Computed values

Crystal  Space group  Method  G-modulus [GPa]  Young's modulus [GPa]  observed
rhombohedral carborundum  R-3m  r2SCAN  195  453  SiC (α, P63mc): shear modulus 200 GPa, Young's modulus 420 GPa (ceramic, pressureless sintered, about 96-99% dense, with sintering additives)
rhombohedral Ti3W2MoC6  R-3m  r2SCAN  223  545  -
cubic Fe2Ni3Pt3  Im-3m  r2SCAN  86  230  -
tetragonal Li2PtIn  P4/nmm  r2SCAN  18  50  -
NaLiZrWN4  Pc  r2SCAN  33.5  85.8  -
CaAlGeN3  Cc  r2SCAN+rVV10  84  216  -
cubic Ta4Rh2C  Fd-3m  r2SCAN  93  249  -
rhombohedral NaY3Se4  R-3m  r2SCAN  31  79  -
hexagonal Cs2MgSn  P6_3/mmc  r2SCAN+rVV10  9  20  -
orthorhombic Zr3N2  Immm  r2SCAN  113  284  -
hexagonal Cs3Ag  P6_3/mcm  r2SCAN  1  3  -
CaGeO3 wollastonite  P-1  r2SCAN  41  107  CaGeO3 (Pnma): shear modulus 109.5 GPa (ultrasonic interferometry with synchrotron X-rays)